Formation energy, by material and method

Cs2BaMo2O8 (R-3m). Calculations give -2.415 eV/atom with r²SCAN+U. Measurements give -3067 kJ/mol, or -2.445 eV/atom (formation enthalpy, 298.15 K, solution calorimetry).

LiCl·H2O (Cmcm). Calculations give -1.415 eV/atom with SevenNet-0 (machine-learned potential), -1.475 eV/atom with r2SCAN meta-GGA, -1.371 eV/atom with DFT (PBE), -1.47 eV/atom with the RPA on formation and cohesion (on r²SCAN's orbitals) and -1.436 eV/atom with DFT (PBEsol). Measurements give -712.5 kJ/mol for LiH2ClO, or -1.477 eV/atom (formation enthalpy, powder, 298.15 K, National Bureau of Standards evaluation of thermochemical measurements).

CdCl2-type NiCl2 (R-3m). Calculations give -0.675 eV/atom with DFT (PBEsol), -1.276 eV/atom with PBE0, -1.073 eV/atom with r2SCAN meta-GGA, -0.764 eV/atom with DFT-LDA and -1.267 eV/atom with HSE06 hybrid DFT. In the lab it is -305.3 kJ/mol, or -1.055 eV/atom (formation enthalpy, 298 K), -75.5 kcal/mol, or -1.09 eV/atom (formation enthalpy, 298 K), -305 kJ/mol, or -1.05 eV/atom (formation enthalpy, trigonal, 298 K) and -305.33 kJ/mol, or -1.0549 eV/atom (formation enthalpy, 298.15 K).

zinc-blende BP (F-43m). Calculations give -0.428 eV/atom with DFT (PBE), -0.495 eV/atom with PBE0, -0.533 eV/atom with MS2, -0.44 eV/atom with DFT (PBEsol) and -0.493 eV/atom with HSE06 hybrid DFT. Experiment gives -29 kcal/mol, or -0.629 eV/atom (formation enthalpy, cubic, 295 K, from violet phosphorus), -115 kJ/mol, or -0.598 eV per atom (formation enthalpy, give or take 0.024, from β-rhombohedral boron and white phosphorus, at 298 K, by fluorine combustion calorimetry) and -115.5 kJ/mol, or -0.5984 eV/atom (formation enthalpy, 298 K, fluorine combustion calorimetry).

ScAu4 (I4/m). Calculations give -0.587 eV/atom with DFT (PBEsol), -0.51 eV/atom with BEEF-vdW, -0.583 eV/atom with r2SCAN meta-GGA, -0.625 eV/atom with DFT-LDA and -0.561 eV/atom with DFT (PBE). Measurements give -286.5 kJ/mol, or -0.5939 eV/atom (formation enthalpy, high-temperature direct synthesis calorimetry).

vacancy-ordered double perovskite K2PtBr6 (Fm-3m). Calculations give -1.142 eV/atom with PET-OMat-S (machine-learned potential), -1.064 eV/atom with TPSS, -1.143 eV/atom with DFT (PBEsol), -1.163 eV/atom with MACE-MPA-0 (machine-learned potential) and -1.094 eV/atom with DFT (PBE). Experiment gives -1021.3 kJ/mol, or -1.1761 eV/atom (formation enthalpy, 298 K), -1040 kJ/mol, or -1.198 eV/atom (formation enthalpy, single crystal, 298 K) and -1033.4 kJ/mol, or -1.1901 eV/atom (formation enthalpy, single crystal, 298 K).

scolecite (CaAl2Si3O10·3H2O). Calculations give -2.431 eV/atom with r2SCAN meta-GGA. Measurements give -6049 kJ/mol for CaAl2Si3O10(H2O)3, or -2.5077 eV/atom (formation enthalpy, scolecite, 298.15 K) and -6063.1 kJ/mol for CaAl2Si3O10(H2O)3, or -2.5136 eV/atom (formation enthalpy, scolecite, 298 K).

Ca(NH2)2 (I41/amd). Calculations give -0.678 eV/atom with r2SCAN meta-GGA and -0.708 eV/atom with r²SCAN+rVV10. In the lab it is -91.6 kcal/mol, or -0.567 eV/atom (formation enthalpy, 298 K).

Bi2Te3 (R-3m). Calculations give -0.24 eV/atom with DFT (PBE), -0.207 eV/atom with DFT-LDA, -0.241 eV/atom with PBE+D3, 0.037 eV/atom with r2SCAN meta-GGA and -0.222 eV/atom with DFT (PBEsol). Experiment gives -77.4 kJ/mol, or -0.16 eV/atom (formation enthalpy, 298 K).

Zn3As2 (I41/acd). Calculations give -0.199 eV/atom with r²SCAN+rVV10. In the lab it is -136.4 kJ/mol, or -0.2827 eV/atom (formation enthalpy, emf of a molten-salt cell).

brucite-type Ni(OH)2. Calculations give -1.237 eV/atom with HSE06 hybrid DFT, -0.83 eV/atom with DFT (PBE), -1.158 eV/atom with r²SCAN+U+rVV10, -1.097 eV/atom with r2SCAN meta-GGA and -0.901 eV/atom with rev-vdW-DF2. Experiment gives -129.8 kcal/mol, or -1.126 eV/atom (formation enthalpy, 298 K), -529.7 kJ/mol, or -1.098 eV/atom (formation enthalpy, 298 K) and -129.1 kcal/mol, or -1.12 eV/atom (formation enthalpy, 298 K, EMF and calorimetry).

claudetite II (As2O3) (P21/c). Calculations give -1.354 eV/atom with r²SCAN+U, -1.292 eV/atom with r²SCAN+rVV10, -1.275 eV/atom with r²SCAN+D4, -1.188 eV/atom with HSE06+D3 and -1.265 eV/atom with r2SCAN meta-GGA. Measurements give -1309.6 kJ/mol for As4O6, or -1.3573 eV/atom (formation enthalpy, monoclinic, 298 K), -312.8 kcal/mol for As4O6, or -1.356 eV/atom (formation enthalpy, monoclinic, 298 K), -156.29 kcal/mol, or -1.3555 eV/atom (formation enthalpy, monoclinic, 298 K) and -654.8 kJ/mol, or -1.357 eV/atom (formation enthalpy, monoclinic (claudetite), 298 K).

CaGa2 (P63/mmc). Calculations give -0.575 eV/atom with optB86b-vdW, -0.558 eV/atom with DFT (PBEsol), -0.601 eV/atom with r2SCAN meta-GGA, -0.524 eV/atom with DFT (PBE) and -0.615 eV/atom with r²SCAN+rVV10. Experiment gives -116 kJ/mol, or -0.402 eV per atom (formation enthalpy, give or take 0.05, at 298 K, by liquid-gallium solution calorimetry).

PrPt (Cmcm). Calculations give -1.174 eV/atom with r²SCAN+rVV10, -1.034 eV/atom with DFT (PBEsol) and -1.224 eV/atom with r2SCAN meta-GGA. Measurements give -206.9 kJ/mol, or -1.072 eV/atom (formation enthalpy, 298 K, high temperature calorimetry).

RhF3 (R-3c). Calculations give -1.683 eV/atom with DFT-LDA, -1.53 eV/atom with DFT (PBEsol), -1.833 eV/atom with r²SCAN+rVV10, -1.68 eV/atom with AM05 and -1.811 eV/atom with r2SCAN meta-GGA. Measurements give -143.6 kcal/mol, or -1.557 eV/atom (formation enthalpy, 298 K).

LaMg3 (Fm-3m). Calculations give -0.157 eV/atom with DFT-LDA, -0.153 eV/atom with r2SCAN meta-GGA, -0.126 eV/atom with PET-MAD-S 1.6 (machine-learned potential), -0.135 eV/atom with DFT (PBE) and -0.129 eV/atom with DFT (PBEsol). In the lab it is -53.6 kJ/mol, or -0.139 eV/atom (formation enthalpy), -12.9 kcal/mol, or -0.14 eV/atom (formation enthalpy, 298 K) and -51.7 kJ/mol, or -0.134 eV/atom (formation enthalpy, DO3).